DFT results

Q: What does r²SCAN+rVV10 give for Al₈Cr₇Se₂₀ in R3m?
A: The formation energy is -0.87 eV per atom.

Task: estimate the r²SCAN result for La₂RuPtAl₂ in Pmc2₁.
Answer: formation energy -0.81 eV per atom

Task: estimate the r²SCAN+rVV10 result for LiMoSe2 in P-1.
Answer: calculated band gap 0.81 eV

Q: What does the study of adsorption in HSE06+D4 (starting from r²SCAN's structures) give for the (001) surface of Ba4Pd2HfO8 in I-4m2?
A: The adsorption energy of CO by HSE06+D4 is -0.88 eV.

Task: estimate the r²SCAN+rVV10 result for Tl4CaTe3 in I4/mcm.
Answer: magnetic moment 0.00 μB per atom

Task: estimate the the study of adsorption in the RPA (on RPBE's orbitals and structures) result for ZrTaGa₄ (111̄) in C2/m (sites: 2).
Answer: energy of CO on one atom less that at its best other site, in the RPA 0.03 eV

Task: estimate the HSE result for La3Sc2Al2BO12 in I41/acd.
Answer: magnetic moment 0.00 μB per atom

Task: estimate the r²SCAN result for Ca₆Mg₂₀In₃ in R3̄m.
Answer: volume 26.0 Å³ per atom

Task: estimate the G₀W₀@r²SCAN result for alpha-Zn₃V₂O₈.
Answer: least direct gap by G0W0 from r2SCAN 4.76 eV and excess of the least direct gap over the band gap by G0W0 from r2SCAN 0.07 eV
As measured, Zn3V2O8 (Cmce) has a band gap of 2.96 eV (powder, UV-vis absorption edge with integrating sphere).

Q: What does r²SCAN give for TiMoGa₆ in Cmmm?
A: The volume is 15.1 Å³ per atom.

Q: What does r²SCAN give for V₂Re in I4/mmm?
A: The formation energy is -0.39 eV per atom.

Task: estimate the r²SCAN+U result for Ta₂MoO₆ in P3̄1m.
Answer: largest atomic moment 1.86 μB, magnetisation 0.00 T and lead of parallel spins over the best other order -33 meV per magnetic atom